With LDA, we obtain for monoclinic HgN2 [C2/m, No. 12] (remark: doubtful: it includes the strain energy of another functional's geometry) a formation energy of 0.12 eV atom⁻¹.
Calculations on monoclinic Ga3InSe4Te2 [Cm, No. 8] with PBEsol yield a calculated band gap Eg of 0.46 eV.
Calculations on orthorhombic AlGa4As2Sb3 [Imm2, No. 44] with PBEsol yield a lowest ω_opt(Γ) (< 0 if imaginary) of 48.58 1/cm, a direction-averaged lattice contribution to the thermal conductivity at room temperature of 17.16 W/m·K and an average lattice thermal conductivity of the isotopically pure crystal at room temperature of 17.38 W/m·K.
With r²SCAN, we obtain for cinnabar-type HgSe [P3_121, No. 152] (on the lattice of CdSe) an ω_max(Γ) of the simulation cell of 219.0 1/cm.
With r²SCAN, we obtain for Hf4InC2Se [P-6m2] an e-ph resistivity at room temperature (I ∥ ab) of 11.95 μΩ·cm, a 300 K lattice-scattering resistivity along c of 33.25 μΩ·cm, an electron-phonon coupling parameter of 0.128 and an electronic mean free path at room temperature of 21.61 nm.
Calculations on cubic RhKCs2Cl6 [Fm-3m, No. 225] with PET-MAD-S 1.6 (machine-learned potential) yield a lowest ω_opt(Γ) (< 0 if imaginary) of 36.09 1/cm.
With GFN1-xTB (tight binding), we obtain for trigonal GeSi6C [P3m1, No. 156] (+0.5% biaxial strain in the (0001) plane) a cell volume per atom of 19.7 Å³/atom.
With r²SCAN, we obtain for trigonal RuTa2 [P-3m1, No. 164] a near-Fermi-level density of states (DOS, window half-width ≈ 0.2 eV) of 0.353 states/eV per atom, a direction-averaged Drude plasma frequency of 4.596 eV, an intraband plasma frequency ωp (E ∥ ab) of 4.462 eV, a bare c-axis plasma frequency ωp,c of 4.853 eV, a ⟨ρλ⟩ (orientational average) of 15.08 10⁻¹⁶ Ω m² and a ρ0λ within the basal plane of 16.28 10⁻¹⁶ Ω m².
With TM, we obtain for trigonal ZnMg2S3 [P-3m1, No. 164] a formation energy of -1.22 eV atom⁻¹.
Calculations on hexagonal TiLaSi3 [P6_3/mmc, No. 194] with v2-sregTM (remark: doubtful) yield a near-Fermi-level density of states (DOS, window half-width ≈ 0.2 eV) of 0.268 states/eV per atom.
Calculations on CaReBr5Cl [P1] with r²SCAN (remark: not the ground state) yield a maximum spin magnetic moment on a single atom of 2.074 Bohr magnetons.
Calculations on rhombohedral BSiPN4 [R3, No. 146] (+4.5% biaxial strain in the (10-10) plane) with r2SCAN+D4 (remark: without LO-TO splitting) yield a highest optical phonon frequency at Γ of 1228 1/cm.
Experiment gives TiAg (P4/mmm) a volume of 17.17 Å³/atom (diffraction). Calculations on B11 TiAg [P4/nmm] with AM05 yield a cell volume per atom of 16.6 Å³/atom.
Calculations on triclinic AlSeCl7 [P1, No. 1] (at 4 GPa) with HSE06+D3(BJ) yield a calculated direct band gap of 4.126 eV.
Calculations on tetragonal ZnBa3N2O [P4/mmm, No. 123] with HSE06 yield a calculated direct band gap of 1.266 eV.
With PBEsol, we obtain for In2TeS [Pmn21] (+2.4% uniaxial strain along [001]) a cell volume per atom of 27.3 Å³/atom.